We ran DFT (r2SCAN) on the Li-Ag-Sn compound Li3Ag3Sn2 [R3m, rhombohedral] and found that its lattice constant a is 4.649 Å, its lattice constant c is 22.79 Å, its density is 6.795 g/cm³, its mean distance to the nearest neighbour is 2.823 Å, its shortest distance from Sn to its first shell of neighbours is 2.798 Å and its longest distance from Sn to its first shell of neighbours is 3.294 Å. We ran DFT-PBE on BaTiTe2H2 [Pmm2] (+1.5% biaxial strain in the (100) plane) and found that its lattice constant a is 3.817 Å, its lattice constant b is 4.264 Å, its lattice constant c is 7.699 Å, its density is 5.862 g/cm³, its mean distance to the nearest neighbour is 2.368 Å and its shortest distance from H to its first shell of neighbours is 1.812 Å. We ran DFT-PBEsol on the lead tantalum telluride PbTaTe3 [P6_3/mmc, hexagonal] (at a pressure of 3 GPa) and found that its lattice constant a is 7.492 Å, its lattice constant c is 5.646 Å, its density is 9.329 g/cm³, its mean distance to the nearest neighbour is 2.900 Å, its shortest distance from Te to its first shell of neighbours is 2.767 Å and its longest distance from Te to its first shell of neighbours is 2.767 Å. When unstrained GdVO4 (I41/amd) is measured, the density is 5.47 g/cm³ (single crystal). When unstrained GdVO4 (zircon type, I41/amd) is measured, a = 7.211, c = 6.35 Å (X-ray diffraction). When zircon GdVO4 (-1% equibiaxial strain in (110)) is calculated with DFT-PBE, the lattice constant a is 7.293 Å, the lattice constant c is 6.314 Å, the density is 5.386 g/cm³, the mean distance to the nearest neighbour is 1.829 Å, the shortest distance from V to its first shell of neighbours is 1.721 Å and the longest distance from V to its first shell of neighbours is 1.721 Å. When the indium gallium oxide InGaO3 [R-3, rhombohedral] is calculated with DFT-PBE, the lattice constant a is 5.298 Å, the lattice constant c is 14.30 Å, the density is 6.666 g/cm³, the mean distance to the nearest neighbour is 2.010 Å, the shortest distance from O to its first shell of neighbours is 1.980 Å and the longest distance from O to its first shell of neighbours is 2.306 Å. When In2PAs [P-4m2, tetragonal] (-1% equibiaxial strain in (001)) is calculated with DFT (LDA), the lattice constant a is 4.149 Å, the lattice constant c is 11.95 Å, the density is 5.418 g/cm³, the mean distance to the nearest neighbour is 2.549 Å, the shortest distance from As to its first shell of neighbours is 2.586 Å and the longest distance from As to its first shell of neighbours is 2.586 Å. When the cobalt nickel silicide CoNiSi4 [R-3m, rhombohedral] (-1% equibiaxial strain in (0001)) is calculated with DFT (r2SCAN), the lattice constant a is 3.730 Å, the lattice constant c is 18.61 Å, the density is 5.111 g/cm³, the mean distance to the nearest neighbour is 2.284 Å, the shortest distance from Ni to its first shell of neighbours is 2.305 Å and the longest distance from Ni to its first shell of neighbours is 2.347 Å. In the lab, MnSb2S4 (C2/m) shows a = 12.747, b = 3.799, c = 15.106 Å (single crystal, single-crystal X-ray diffraction, on the paper's own axes). In the lab, unstrained MnSb2S4 (Pnma) shows a density of 4.512 g/cm³ (single crystal, 295 K, X-ray density, single-crystal X-ray diffraction). We ran r2SCAN+rVV10 on monoclinic MnSb2S4 (-1.5% equibiaxial strain in (001)) and found that its lattice constant a is 12.38 Å, its lattice constant b is 3.744 Å, its lattice constant c is 15.30 Å, its density is 4.354 g/cm³, its mean distance to the nearest neighbour is 2.515 Å and its shortest distance from Mn to its first shell of neighbours is 2.507 Å. In the lab, RhSi (P213) shows a = 4.675 Å (FeSi type (B20), X-ray diffraction) and a density of 8.5 g/cm³ (B20, X-ray density). When B20 RhSi is calculated with DFT-PBE, the lattice constant a is 4.719 Å, the density is 8.281 g/cm³ and the mean distance to the nearest neighbour is 2.498 Å. We ran DFT (r2SCAN) on ZrWN2 [R-3m] (at 10 GPa) and found that its lattice constant a is 3.152 Å, its lattice constant c is 14.91 Å, its density is 11.77 g/cm³, its mean distance to the nearest neighbour is 2.191 Å and its mean distance from the W site to its 6 nearest neighbours is 2.179 Å. When the zirconium molybdenum indium telluride Zr2Mo2InTe8 [Imm2, orthorhombic] is calculated with DFT-PBE, the lattice constant a is 7.814 Å, the lattice constant b is 8.349 Å, the lattice constant c is 11.57 Å, the density is 6.644 g/cm³, the mean distance to the nearest neighbour is 2.765 Å and the shortest distance from Mo to its first shell of neighbours is 2.697 Å. When Ti5CN4 [R-3m] is calculated with DFT-PBEsol, the lattice constant a is 2.987 Å, the lattice constant c is 36.55 Å, the density is 5.423 g/cm³, the mean distance to the nearest neighbour is 2.106 Å, the shortest distance from N to its first shell of neighbours is 2.102 Å and the longest distance from N to its first shell of neighbours is 2.133 Å.